First-principles data

[r2SCAN+SOC] W6MoRh (space group Cmmm): volume = 16 Å³/atom
[PET-OMat-S (machine-learned potential)] Ca2HfZrSb4 (space group P2/m): volume = 28 Å³/atom
[r2SCAN] V2Al3Zn3 (space group C222) (remark: doubtful): volume = 14 Å³/atom
[HSE06] MnFe2Pt3 (space group P4/mmm) (remark: not the ground state): volume = 15 Å³/atom
[r2SCAN] PdPtS2 (space group Pmmm): volume = 19 Å³/atom
[PBEsol+D3] B1 MgSe, -3% [111] uniaxial strain: volume = 19 Å³/atom
[rev-vdW-DF2] Mo6GaSi (space group Pm-3): volume = 15 Å³/atom
[HSE06] Ga2NSb (space group Pmc2_1), at 6 gigapascals: volume = 18 Å³/atom
[LDA] Ta2Nb2NiPd (space group P4mm): volume = 16 Å³/atom
[PBEsol] cubic BAs: volume = 14 Å³/atom; vs measured: volume = 13.63 Å³/atom (diffraction)
[HSE03] HfZr3CN3 (space group Pm-3m): volume = 12 Å³/atom
[HSE06] Be4CdTe5 (space group I-4m2), +0.8% uniaxial strain along [001]: volume = 25 Å³/atom